Al2AsGa3P4 in Imm2, neutral aluminum on the phosphorus site (AlP) (next to 3 Al and 1 Ga), 30 atoms per supercell, pure elements as reference by MACE-MPA-0+D3(BJ) (machine-learned potential) → E_form 3.0 eV
SiGe in Pmma, neutral Si vacancy, under -1.2% of biaxial strain in the (100) plane ({110} on the underlying cubic axes), 32-atom cell by DFT-PBEsol → mean outward relaxation of the nearest neighbours around the defect -0.397 Å, largest displacement of a host atom 0.492 Å
Lu4IrCuZn2 in R-3m, (10-10) surface, 4.1 Å film by DFT-PBEsol → D(E) averaged from about 0.2 eV below to about 0.2 eV above E_F 0.840 states/eV per atom
SiGe3 in P-4m2, As substituting for Si, 1 in 8 by DFT-PBE (remark: doubtful: it includes the strain energy of another functional's geometry) → energy of substitution 0.4 eV
LaO3Sc in P2_1/m by DFT (r2SCAN) (remark: doubtful) → directional harmonic mean hole mass ⟨1/m_h*⟩⁻¹ 2.374 m₀
Be2Cd3Te6Zn in P1 by DFT-PBE (remark: doubtful: it includes the strain energy of another functional's geometry) → E_form -0.4 eV atom⁻¹
GaInS3(10-10) surface in R32, 7.4 Å slab by HSE06@PBE → computed VBM–CBM gap 2.2 eV; vs observed: bulk GaInS3 (P61): band gap = 2.73 eV (imaging spectroscopic ellipsometry)
Cd3SSe2(110) surface in Cmc2_1, 12.7 Å slab by LAK (remark: doubtful: it includes the strain energy of another functional's geometry) → surface formation energy 0.4 J/m^2
C5Si4Ta in P3m1, neutral carbon-site vacancy (VC) (site 1 of 5), 40 atoms per supercell, pure elements as reference by DFT-PBEsol (remark: doubtful: it includes the strain energy of another functional's geometry) → E_form 0.8 eV
BrClNa2(11-20) surface in R-3m, 15.9 Å slab by DFT (r2SCAN) → surface formation energy 0.3 J/m^2
Heusler Co2GaMn(110) surface in Fm-3m, 6.1 Å slab by PET-OMat-S (machine-learned potential) → surface formation energy 2.1 J/m^2
HfTiCl8 in P2, I substituting for Cl (site 4 of 4), 1 in 24 by hybrid DFT (HSE06) → computed largest gap near E_F 2.818 eV, computed HOMO-LUMO gap 2.818 eV